First-principles data

Crystal & Space group & Case & Theory & Remark & Result & lab value \\
\hline
Co3Pt2 & #166 & on the lattice of Pt2Cu3 & PBEsol & - & density of states within about 0.2 eV of the Fermi level 1.017 states/eV per atom; spin polarisation near the Fermi level -63.76 %; largest spin moment on one atom 1.918 μB & - \\
AlCuNiTi & #216 & - & SCAN & - & volume 13 Å³ per atom & - \\
NiCuSb2 & #164 & - & r2SCAN & - & density 8.321 g/cm³; mean distance to the nearest neighbour 2.584 Å; lattice constant a 4.062 Å; lattice constant c 5.107 Å; mean distance from the Cu site to its 8 nearest neighbours 2.687 Å & a = 4.057, c = 5.134 Å (300 K, synchrotron powder XRD) \\
ordered Mo0.125W0.875 & #123 & - & PET-OMAD-S (machine-learned potential) & - & energy of formation 0.0 eV per atom & - \\
BSe & #160 & on the lattice of BS & LDA & - & calculated smallest direct gap 3.525 eV & - \\
ordered Ba0.25Sr0.75O & #221 & - & N12-SX & - & calculated band gap 4.0 eV & - \\
ordered In0.5Al0.5P & #156 & -1.5% biaxial strain in the (0001) plane & PBEsol & - & lowest optical phonon at the zone centre (negative if imaginary) 69.25 cm⁻¹; mean lattice thermal conductivity at 300 K 35.23 W/(m K); lattice thermal conductivity across the c axis at 300 K 38.95 W/(m K); lattice thermal conductivity along the c axis at 300 K 27.79 W/(m K); mean lattice thermal conductivity at 300 K with a single isotope of each element 35.34 W/(m K) & - \\
Cd2HgSe3 & Cc & +0.75% biaxial strain in the (001) plane & r2SCAN & without LO-TO splitting & top optical phonon 184 cm⁻¹ & - \\
Mg3NSb & Pm-3m & - & PET-OMAD-S (machine-learned potential) & - & shear modulus (Hill average) 57.43 GPa; Young's modulus (Hill average) 140.2 GPa; elastic constant C11 139.8 GPa; elastic constant C12 55.47 GPa; elastic constant C44 70.65 GPa; Poisson's ratio (Hill average) 0.220 & - \\
Hf2TiO6 & #162 & - & SevenNet-0 (machine-learned potential) & - & energy of formation -3.3 eV per atom & - \\
IrCdRbBr4Cl2 & #5 & - & HSE06 & - & mean distance from Br to its 2 nearest neighbours 2.633 Å & - \\
CoAlF6 & R-3 & - & PET-OMat-S (machine-learned potential) & - & volume 12 Å³ per atom & - \\
InAg2Hf & #10 & - & r2SCAN & doubtful & Poisson's ratio (Hill average) 0.387; longitudinal speed of sound in a polycrystal 3.511 km/s; transverse speed of sound in a polycrystal 1.509 km/s; elastic Debye temperature 187.1 K & - \\
HfWSe4 & C2/m & - & r2SCAN+rVV10 & - & mean distance from the W site to its 6 nearest neighbours 2.570 Å & - \\
BiCa4Te2Br & #139 & at 0.5 GPa & MACE-MPA-0 (machine-learned potential) & - & lowest optical phonon at the zone centre (negative if imaginary) 53.32 cm⁻¹ & - \\
Pt2Ir & #71 & - & r2SCAN-L & - & density of states within about 0.2 eV of the Fermi level 1.749 states/eV per atom; mean Fermi velocity 3.468 10⁵ m/s & - \\
TiZrNSe & #187 & - & LAK & - & volume 15 Å³ per atom & - \\
Cu2SrO4 & #53 & - & PBEsol & - & calculated smallest direct gap 0.734 eV & - \\
LaSeCl & #216 & - & r2SCAN & - & median energy of the optical transitions 6.153 eV & - \\
KBO2 & #12 & - & PBEsol & - & volume 13 Å³ per atom & KBO2 (R-3c): volume = 14.37 Å³/atom (diffraction) \\
HfNbTi2C4 & Pmm2 & - & PBEsol & - & volume 11 Å³ per atom & - \\
BaGeP2S8 & C2/m & - & PBEsol & without LO-TO splitting & top optical phonon 587 cm⁻¹ & - \\
ordered In0.75Ga0.25P0.75As0.25 & #160 & - & r2SCAN+D3(BJ)-ATM & - & volume 25 Å³ per atom & - \\
Hf2SnSe6 & P-3m1 & +0.5% biaxial strain in the (0001) plane & PET-MAD-S 1.6+D3(BJ) (machine-learned potential) & - & volume 26 Å³ per atom & - \\
AlZr2 & #139 & on the lattice of Ti2Al & HISS+SOC & - & density of states within about 0.2 eV of the Fermi level 0.385 states/eV per atom; mean Fermi velocity 6.404 10⁵ m/s & - \\
AlIrTaLi & #216 & - & HSE06 & - & calculated smallest direct gap 2.079 eV; hole mass (harmonic mean over directions) 0.311 m_e & - \\
ZrYGe & #129 & - & r2SCAN+SOC & - & calculated band gap 0.0 eV & - \\
TlAgSiSe4 & #82 & - & PET-MAD-S 1.6 (machine-learned potential) & - & bulk modulus 32 GPa & - \\
BaSe2Te & #9 & - & PBEsol & - & density 4.995 g/cm³; mean distance to the nearest neighbour 2.767 Å; lattice constant a 12.56 Å; lattice constant b 5.877 Å; lattice constant c 7.854 Å; β of the conventional cell 104.0 ° & - \\
MoAs2 & #12 & -1.6% biaxial strain in the (001) plane & HSE06 & - & calculated band gap 0.0 eV & unstrained MoAs2 (C2/m): band gap = 0 eV (a metal, no gap) \\
InNiBa & #187 & - & PBEsol & - & volume 27 Å³ per atom & - \\
Zn3Cd3S2Se4 & #156 & -0.8% uniaxial strain along [1-100] & Stillinger-Weber (force field) & - & energy relative to the unstrained cell 0.468 meV/atom; uniaxial stress, positive in tension -0.760 GPa & - \\